Simulation summary

Within DD-r²SCANH, AlScY2S6 (space group R3, rhombohedral) is found to have a calculated smallest direct gap of 3.564 eV.
ZrHf2Ba3O9 (space group Cmmm, orthorhombic) was studied in HISS+SOC, where its calculated smallest direct gap equals 5.899 eV.
Within ωB97X, IrCdRbBr4Cl2 (space group C2, monoclinic) (+1.2% biaxial strain in the (100) plane) is found to have a calculated smallest direct gap of 8.388 eV.
Within DD-RSH-CAM, cubic CdF2 is found to have a calculated smallest direct gap of 8.844 eV. In experiments on CdF2 (Fm-3m), the smallest direct gap is 8.4 eV.
wurtzite AlP (+1.6% biaxial strain in the (0001) plane, other dimensions held) was studied in AK13, where its calculated smallest direct gap equals 3.359 eV. Measurements on unstrained AlP (F-43m) find a smallest direct gap of 3.56 eV (300 K).
SrBaFr2F6 (space group Fm-3m, cubic) (+2% biaxial strain in the (111) plane, other dimensions held) was studied in optB88-vdW, where its calculated smallest direct gap equals 5.446 eV.
Al3P2As (space group P-4m2, tetragonal) was studied in mBJ, where its calculated smallest direct gap equals 2.253 eV.
Within DFT (PBEsol), KGeSb (space group R3m, rhombohedral) is found to have a calculated smallest direct gap of 0.389 eV.
BeO (space group I4/m, tetragonal) (+4.5% biaxial strain in the (001) plane, other dimensions held) was studied in r²SCAN50, where its calculated smallest direct gap equals 10.94 eV. When unstrained BeO (wurtzite, P63mc) is measured, the band gap is 10.6 eV.
Sr4YSc7O16 (space group Pm) (at 8 GPa) was studied in r2SCAN meta-GGA, where its calculated smallest direct gap equals 4.048 eV.
Within HLE17, Zn3CdS4 (space group Amm2, orthorhombic) is found to have a calculated smallest direct gap of 2.909 eV. Experimentally, Cd0.25Zn0.75S (alloy, P63mc) has a band gap of 3.2 eV (film, optical absorption).
ZnBeSi2Sb3P (space group P1, triclinic) was studied in optB86b-vdW, where its calculated smallest direct gap equals 0.774 eV.
Within HSE06 hybrid DFT, Mg2Zn2SeTe3 (space group R3m, rhombohedral) is found to have a calculated smallest direct gap of 2.409 eV, a hole effective mass mh* harmonically averaged over directions of 0.324 mₑ, a Hill shear modulus of 18.68 GPa, a VRH Young's modulus of 49.14 GPa, a c11 of 74.97 GPa and a c12 of 31.34 GPa.
MoLi3O3F3 (space group R3, rhombohedral) (at 3 GPa) was studied in r2SCAN meta-GGA, where its calculated smallest direct gap equals 4.622 eV.
stannite ZnCu2GeS4 (+2.4% uniaxial strain along [001], other dimensions held) was studied in WC, where its calculated smallest direct gap equals 0.349 eV. In the lab, unstrained ZnCu2GeS4 (stannite, I-42m) shows a band gap of 2.25 eV (300 K, direct).
Within PBE0, cubic Li3Sb (+3% biaxial strain in the (001) plane) is found to have a calculated smallest direct gap of 3.401 eV. As measured, Li3Sb (Fm-3m) has a smallest direct gap of 3.1 eV (film, optical).